At the r2SCAN level, monoclinic Bi1 Cu2 O3 (P21/c) shows a mean atomic volume of 13.6 A^3/atom.
At the r2SCAN level, rhombohedral Al3 Pu1 (R-3m) shows a mean atomic volume of 19.2 A^3/atom.
According to r²SCAN+rVV10, Rb2CaCdP2 (Ibam) has a mean atomic volume of 29.5 A^3/atom.
Experiment gives PtSb2 (Pa-3) a volume of 22.28 Å³/atom (diffraction). At the r2SCAN level, pyrite-type PtSb2 (Pa-3) shows a mean atomic volume of 22.9 A^3/atom.
At the r2SCAN level, monoclinic Ga3 Y1 Zn1 (C2) shows a mean atomic volume of 18.4 A^3/atom.
According to r²SCAN+rVV10, Sn3Sb (Imm2) has a mean atomic volume of 27.7 A^3/atom.
According to r²SCAN+rVV10, monoclinic Cl4 Mg1 Na1 Rb1 (P21/m) has a mean atomic volume of 27.8 A^3/atom.
In experiments on Na2Ta4O11 (R-3c), the volume is 11.92 Å³/atom (293 K, diffraction). According to r2SCAN, natrotantite (Na2Ta4O11) has a mean atomic volume of 12.0 A^3/atom.
At the r2SCAN level, monoclinic Np1 O6 Tl1 W1 (C2/m) shows a mean atomic volume of 17.5 A^3/atom.
At the r2SCAN level, monoclinic Bi6 O27 Ru8 Zn2 (C2) shows a mean atomic volume of 12.5 A^3/atom.
At the r2SCAN level, tetragonal Ga2 Hf2 Pd1 (P4/mbm) shows a mean atomic volume of 17.5 A^3/atom.
At the r²SCAN+U level, LiTiO2 (P-1) shows a mean atomic volume of 9.5 A^3/atom.
According to r2SCAN, Y3PdCu2 (Cmmm) has a mean atomic volume of 21.0 A^3/atom.
According to r2SCAN, orthorhombic Mo6 Ta1 V2 W3 (Cmmm) has a mean atomic volume of 15.5 A^3/atom.
According to r²SCAN+rVV10, monoclinic C15H17Cl2NO (Cc) has a mean atomic volume of 9.2 A^3/atom.
At the r2SCAN level, orthorhombic Cd1 Li2 Sr6 (Fmmm) shows a mean atomic volume of 42.9 A^3/atom.